r²SCAN+D3(BJ) predicts that C2N4O4S3 [C2/c, no. 15] (P = 4.5 GPa) has a hole mass (harmonic mean over directions) of 1.917 m_e.
r2SCAN meta-GGA gives ScVTa2O8 [P2] (-1.5% biaxial strain in the (001) plane) a longest distance from O to its first shell of neighbours of 2.119 Å and a strain normal to the (001) plane of 1.343 %.
HSE06 hybrid DFT predicts that Li2PbGeS3Se [Cmc21] (Cm order with 39% unlike pairs) has a formation energy of -0.87 eV/atom.
r²SCAN+rVV10 predicts that Cd4Au5 [I4/mmm, no. 139] has a density of states within about 0.2 eV of the Fermi level of 0.283 states/eV per atom.
SevenNet-l3i5 (machine-learned potential) gives Cd7Ir3 [Im-3m, no. 229] (remark: without LO-TO splitting) a highest zone-center phonon frequency of 226 cm-1.
rev-vdW-DF2 predicts that Hf3Br2Cl4 [P3m1, no. 156] (-0.75% equibiaxial strain in (0001)) has a hole mass (harmonic mean over directions) of 0.546 m_e, an energy relative to the unstrained cell of 1.510 meV/atom and a mean in-plane stress, positive in tension of -1.280 GPa.
DFT (PBEsol) gives Ag3Pt4Cr [I4/mmm, no. 139] a density of 15.74 g/cm³, a mean distance to the nearest neighbour of 2.733 Å, a lattice constant a of 3.925 Å, a lattice constant c of 15.83 Å and a mean distance from the Ag site to its 12 nearest neighbours of 2.799 Å.
r2SCAN meta-GGA predicts that HfZn2SiO6 [R3, no. 146] (remark: doubtful: two programs disagree under PBEsol) has an elastic constant C33 of 300.1 GPa, a Poisson's ratio (Hill average) of 0.290 and a longitudinal speed of sound in a polycrystal of 7.247 km/s.
PBEsol+DMFT gives Au4CoRu4 [I4/mmm, no. 139] (-1.2% equibiaxial strain in (100)) a largest lasting moment of a d shell in the paramagnet of 1.559 μB, a largest instantaneous moment of a d shell of 1.857 μB and a mass enhancement of the quasiparticles of 2.107.
revTPSS gives Ti5TaSiC3 [P3m1] a formation energy of -0.59 eV/atom.
PET-OMat-S (machine-learned potential) gives RhIr3CaSr [R-3m, no. 166] (R-3m-type order, 75% pairs of dissimilar atoms) a shear modulus (Hill average) of 49.43 GPa, a Young's modulus (Hill average) of 132.9 GPa, a highest zone-centre vibration of the computed cell of 215.5 cm⁻¹, an energy relative to the R3m order of -1.049 meV/atom, a Poisson's ratio (Hill average) of 0.344 and a longitudinal speed of sound in a polycrystal of 4.180 km/s.
PET-MAD-S 1.6 (machine-learned potential) gives Mg3Sr3SeTeS4 [C2, no. 5] a lowest optical phonon at the zone centre (negative if imaginary) of 58.32 cm⁻¹.
HSE12s gives Al5Ni2Ti [Cm, no. 8] a calculated band gap of 0.00 eV.
WC predicts that Al3Cu10Ni [P3m1, no. 156] (P = 16 GPa) (remark: doubtful) has a density of states within about 0.4 eV of the Fermi level of 0.384 states/eV per atom.
In the lab, unstrained SnO (P4/nmm) shows a volume of 17.48 Å³/atom (diffraction). r²SCAN+D3(BJ) gives SnO [Pmn21] (-1% biaxial strain in the (100) plane) a volume of 18.8 Å³/atom.
DFT (PBEsol) gives BeCd3SeTe3 [P3m1, no. 156] an elastic Debye temperature of 183.1 K.
HSE06+D3 predicts that C4H12F4O2S2Sn2 [P-1, no. 2] has a calculated smallest direct gap of 5.463 eV.
vdW-DF-C09 gives La2GeCl2 [R-3m, no. 166] (remark: doubtful: the gap is so narrow that the bands may be inverted) a hole mass (harmonic mean over directions) of 0.761 m_e.
r2SCAN meta-GGA predicts that MnB2SiO6 [R-3, no. 148] (remark: doubtful) has a hole mass (harmonic mean over directions) of 5.182 m_e.
r2SCAN meta-GGA predicts that PbTl2HgBr4 [C2/m, no. 12] has a shortest distance from Hg to its first shell of neighbours of 3.498 Å and a longest distance from Hg to its first shell of neighbours of 3.843 Å.
PET-OMat-S (machine-learned potential) gives Ga2Ir2Fe2TiZr [I222, no. 23] a volume of 14.3 Å³/atom.
PET-OMAD-S (machine-learned potential) predicts that SnPb3Cd2S6 [P3m1, no. 156] has a lowest optical phonon at the zone centre (negative if imaginary) of 33.23 cm⁻¹.
rev-vdW-DF2 predicts that Sn2TiS5Se [Cm, no. 8] has a formation energy of -0.73 eV/atom.
r2SCAN meta-GGA gives LuYH2O2S2 [Pm, no. 6] (ε_biax = +2.4% in the (001) plane, all other strains zero) a mean electron effective mass of 1.51 m_e.